DFT results

* AgCuO2 in #53: GGA-PBEsol (remark: doubtful) b 4.713 Å, cell length c 4.032 Å
* PNO2F6 in C2/m: rVV10 b 5.615 Å, cell length c 4.876 Å, ρ_calc 2.669 g/cm^3, average nearest-neighbour interatomic distance 1.491 Å, β (conventional cell) 91.08 degrees
* HfPt2Ge3 in Pm: r²SCAN b 4.030 Å, ρ_calc 11.36 g/cm^3, average nearest-neighbour interatomic distance 2.497 Å, β (conventional cell) 91.17 degrees
* BF4H3O in #2, at a pressure of 1.5 GPa: r2SCAN+D3(BJ) b 5.880 Å, cell length c 6.099 Å, ρ_calc 2.370 g/cm^3, average nearest-neighbour interatomic distance 1.217 Å, minimum first-shell distance around F 1.371 Å, maximum first-shell bond length around fluorine 1.606 Å; vs measured: BF4H3O (P-1): a = 4.758, b = 6.047, c = 6.352 Å (on the paper's own axes)
* AuCaF5 in #2: r²SCAN (remark: doubtful: two programs disagree under PBEsol) b 5.085 Å
* H3F2 in P1, at 6 GPa: r2SCAN+D3(BJ) (remark: doubtful) b 3.337 Å, cell length c 6.708 Å, average nearest-neighbour interatomic distance 0.941 Å, maximum first-shell bond length around hydrogen 0.995 Å
* CPbSi4 in #44: r²SCAN b 3.889 Å, ρ_calc 4.766 g/cm^3, average nearest-neighbour interatomic distance 2.206 Å
* F3OW in #63, biaxially strained by +2.4% in the (100) plane: r2SCAN+rVV10 b 5.646 Å, cell length c 5.630 Å, ρ_calc 6.652 g/cm^3, average nearest-neighbour interatomic distance 1.909 Å, maximum first-shell bond length around tungsten 2.124 Å, out-of-plane strain normal to (100) -0.739 %